BaMg2Au2 (I4/mmm); DFT (PBEsol); DOS near E_F (about ±0.2 eV) 0.486 states/eV per atom; isotropic shear modulus μ (Hill approximation) 17.43 GPa; VRH-averaged elastic modulus E 47.03 GPa; elastic stiffness c11 67.45 GPa; elastic stiffness c12 40.48 GPa; elastic stiffness c13 44.86 GPa
Pb2HgSnS4 (Pmm2); DFT (PBEsol); DOS near E_F (about ±0.2 eV) 0.138 states/eV per atom
Ba2CuNiGe6 (Amm2), at 4 GPa; DFT-LDA; DOS near E_F (about ±0.2 eV) 0.322 states/eV per atom
TaN (P6̄2m), +1.6% biaxial strain in (0001), no Poisson relaxation; HISS+SOC; DOS near E_F (about ±0.2 eV) 0.064 states/eV per atom; energy difference ΔE with respect to the unstrained lattice 14.86 meV atom⁻¹; average in-plane stress (tensile positive) 12.93 GPa
Co2FeAl (Fm-3m), -1.5% uniaxial strain along [111]; optB88-vdW; DOS near E_F (about ±0.2 eV) 0.296 states/eV per atom; mean Fermi velocity ⟨v_F⟩ 5.767 10⁵ m/s; spin polarization near E_F 44.19 %; largest on-site spin moment 2.684 Bohr magnetons; energy difference ΔE with respect to the unstrained lattice 2.784 meV atom⁻¹; uniaxial stress (tension positive) -5.268 GPa [measured: CoFe0.5Al0.5 (Pm-3m): ordered moment = 2.68 μB (film, 10 nm, for Fe, 300 K, XMCD sum rules)]
HfPb2 (P4/nmm), on the lattice of HfSb2; DFT (PBEsol); DOS near E_F (about ±0.2 eV) 0.627 states/eV per atom
CGe₂Si₅ (P3m1); SCAN; DOS near E_F (about ±0.2 eV) 0.058 states/eV per atom
Ti3Pt2Au (P4/mmm); WC; DOS near E_F (about ±0.2 eV) 1.226 states/eV per atom
Ge3C (R3m), -0.75% uniaxial strain along [11-20]; HSE06 hybrid DFT; DOS near E_F (about ±0.2 eV) 0.076 states/eV per atom
Y₂ScCu (P4mm); DFT (PBEsol); DOS near E_F (about ±0.2 eV) 1.354 states/eV per atom; mean Fermi velocity ⟨v_F⟩ 2.380 10⁵ m/s; isotropic shear modulus μ (Hill approximation) 26.39 GPa; VRH-averaged elastic modulus E 68.40 GPa; elastic stiffness c11 90.93 GPa; elastic stiffness c12 38.33 GPa
La2PtAl (Amm2); HSE06 hybrid DFT; DOS near E_F (about ±0.2 eV) 0.959 states/eV per atom; mean Fermi velocity ⟨v_F⟩ 2.758 10⁵ m/s
Nb₃Pd (Pm3̄n); r2SCAN meta-GGA; DOS near E_F (about ±0.2 eV) 1.116 states/eV per atom
W₃Te (Pm3̄n), in the Nb₃Te lattice; r²SCAN-L; DOS near E_F (about ±0.2 eV) 0.683 states/eV per atom
ThSi2-type YSi2 (I41/amd); DFT-LDA; DOS near E_F (about ±0.2 eV) 0.437 states/eV per atom
SrCo₂Pb₂ (I4/mmm); r2SCAN meta-GGA; DOS near E_F (about ±0.2 eV) 0.537 states/eV per atom
Zr₂PdH₂ (I4/mmm); DFT-LDA; DOS near E_F (about ±0.2 eV) 0.682 states/eV per atom
Cr2Co (Fd-3m), -1.5% biaxial strain in the (111) plane; DFT-LDA (remark: doubtful: the average over energy may be far from the value at the Fermi level itself, and can even change the other way); DOS near E_F (about ±0.2 eV) 1.033 states/eV per atom
Y2FeZnC (P4/mmm), +3.6% uniaxial strain along [110]; r2SCAN meta-GGA; DOS near E_F (about ±0.2 eV) 0.420 states/eV per atom; energy difference ΔE with respect to the unstrained lattice 8.129 meV atom⁻¹; uniaxial stress (tension positive) 4.063 GPa
TaNb3 (P4/nmm), on the lattice of TaW3; HSE06 hybrid DFT; DOS near E_F (about ±0.2 eV) 1.115 states/eV per atom
HfWAu₈ (Cmmm); OFR2; DOS near E_F (about ±0.2 eV) 0.503 states/eV per atom
Pd₅AuIn₂ (I4/mmm); DFT (PBEsol) (remark: doubtful: the average over energy may be far from the value at the Fermi level itself, and can even change the other way); DOS near E_F (about ±0.2 eV) 0.550 states/eV per atom
NiAs-type NbS, under biaxial strain of -3% in the (101̄0) plane; r2SCAN meta-GGA; DOS near E_F (about ±0.2 eV) 0.591 states/eV per atom; mean Fermi velocity ⟨v_F⟩ 5.660 10⁵ m/s; energy difference ΔE with respect to the unstrained lattice 27.92 meV atom⁻¹; average in-plane stress (tensile positive) -9.966 GPa
K₆Hg₃O (C2/m), at a pressure of 2 GPa; LDA (VWN); DOS near E_F (about ±0.2 eV) 0.520 states/eV per atom
Sr4MgAg (P4/mmm), on the lattice of Ca4MgAg; r²SCAN+SOC; DOS near E_F (about ±0.2 eV) 0.881 states/eV per atom